With DFT (r2SCAN), we obtain for monoclinic hafnium germanate (C2/m, no. 12) a mean electron effective mass of 0.49 m_e.
Calculations on orthorhombic lutetium orthotantalate (Pnc2, no. 30) with DFT (PBEsol) yield a mean electron effective mass of 1.30 m_e.
With GLLB-SC, we obtain for orthorhombic GeSi2O6 (C222, no. 21) (ε = +1% along [100], all other strain components zero) a mean electron effective mass of 0.59 m_e.
Calculations on Cs2BrI (P4/mmm) with BLYP yield a mean electron effective mass of 0.37 m_e.
Calculations on rocksalt rubidium bromide (Fm-3m, no. 225) (+3% (110) biaxial strain, out-of-plane dimension fixed) with DFT (PBEsol) yield a mean electron effective mass of 0.37 m_e.
With DFT (PBEsol), we obtain for LaLuAl2O6 (I-42m) (+2% uniaxial strain along [110], other dimensions held) a mean electron effective mass of 0.75 m_e.
Calculations on hexagonal carborundum (P6_3mc, no. 186) (+1% (0001) biaxial strain, out-of-plane dimension fixed) with DFT (PBEsol) yield a mean electron effective mass of 0.48 m_e. Experiment gives unstrained SiC (α, P63mc) an electron mass of 0.6 m_e (averaged effective mass).
Calculations on monoclinic Mg5ZnO6 (C2/m, no. 12) ((001) plane strained biaxially by -2.4%) with PBE+D3 yield a mean electron effective mass of 0.34 m_e.
Calculations on triclinic CuAlPt2F12 (P-1, no. 2) with DFT (PBEsol) (remark: doubtful) yield a mean electron effective mass of 2.93 m_e.
Calculations on tetragonal CsLiZnF4 (P4/mmm, no. 123) (at a pressure of 2 GPa) with DFT (r2SCAN) yield a mean electron effective mass of 0.55 m_e.
Calculations on trigonal Cd2HgS3 (P3m1, no. 156) ((0001) plane strained biaxially by +1%) with DFT (r2SCAN) yield a mean electron effective mass of 0.07 m_e.
With DFT (PBE), we obtain for W3MoSe6Te2 (Pm) (remark: doubtful) a mean electron effective mass of 0.72 m_e.
Calculations on monoclinic GeSi2N4 (Pm, no. 6) (+2% (001) biaxial strain, out-of-plane dimension fixed) with vdW-DF-cx yield a mean electron effective mass of 0.40 m_e.
Calculations on MgLa2O4 (I4/mmm) with DFT (r2SCAN) yield a mean electron effective mass of 0.56 m_e.
Calculations on HfSnS4 (P-3m1) with rev-vdW-DF2 yield a mean electron effective mass of 0.45 m_e.
Calculations on Ba3SrTe4 (Pm-3m) (+2% uniaxial strain along [110]) with DFT (r2SCAN) yield a mean electron effective mass of 0.38 m_e.
Calculations on orthorhombic zirconium titanate (Pmn2_1, no. 31) with DFT-LDA yield a mean electron effective mass of 0.92 m_e.
With DFT (PBE), we obtain for tetragonal Sr2ZrTiO6 (I4/m, no. 87) ((110) plane strained biaxially by -1.5%) (remark: doubtful) a mean electron effective mass of 0.80 m_e.
Calculations on SrSnO2 (P4mm) with DFT (PBEsol) yield a mean electron effective mass of 0.38 m_e.
Calculations on monoclinic Zr3S2Se4 (C2/m, no. 12) with PBE+D3(BJ) (remark: doubtful: the gap is so narrow that the bands may be inverted) yield a mean electron effective mass of 0.45 m_e.
Calculations on tetragonal BaSrHf2O6 (P4/mmm, no. 123) with mBJ yield a mean electron effective mass of 0.57 m_e.
Calculations on trigonal CsTlTiF6 (P3m1, no. 156) (-3% [11-20] uniaxial strain) with DFT-LDA (remark: doubtful) yield a mean electron effective mass of 6.51 m_e.
Calculations on orthorhombic MgCdSn2O6 (Pmn2_1, no. 31) ((001) plane strained biaxially by -0.75%) with DFT (PBEsol) yield a mean electron effective mass of 0.21 m_e.
With PBE+D3(BJ), we obtain for orthorhombic Al2AsPO8 (P222, no. 16) ((100) plane strained biaxially by -2.4%) a mean electron effective mass of 0.65 m_e.
Calculations on tetragonal barium metatitanate (P4mm, no. 99) (-0.5% [100] uniaxial strain) with GLLB-SC yield a mean electron effective mass of 0.82 m_e. Experiment gives BaTiO3 (P4mm) an electron mass of 6.5 m_e (n-type).
With GFN1-xTB (tight binding), we obtain for monoclinic Si5GeN8 (Cc, no. 9) a mean electron effective mass of 1.13 m_e.
Calculations on HfSnS3Se (P3m1) (+1.2% uniaxial strain along [1-100]) with r²SCAN+rVV10 (remark: doubtful) yield a mean electron effective mass of 0.46 m_e.
Calculations on monoclinic CuC5N3H4S (P2_1, no. 4) (+1% (001) biaxial strain, out-of-plane dimension fixed) with PBE+D3(BJ) yield a mean electron effective mass of 6.10 m_e.
Calculations on hexagonal arsenic(V) fluoride (P6_3/mmc, no. 194) with optB88-vdW yield a mean electron effective mass of 0.82 m_e.
With DFT (PBE), we obtain for cubic strontium titanium trioxide (Pm-3m, no. 221) (+1% [001] uniaxial strain) a mean electron effective mass of 0.59 m_e. In experiments on SrTiO3 (Pm-3m), the electron mass is 1.8 mₑ (roughly, a density-of-states mass, at light doping, below 9 K, from the electronic specific heat, on Nb-doped single crystals).
With rev-vdW-DF2, we obtain for tetragonal yttrium oxide chloride (P4/nmm, no. 129) (+3% (001) biaxial strain, out-of-plane dimension fixed) a mean electron effective mass of 0.89 m_e.
With PBE+D3, we obtain for trigonal GaAlSb2 (P3m1, no. 156) (ε = +1.5% along [11-20], all other strain components zero) a mean electron effective mass of 0.04 m_e.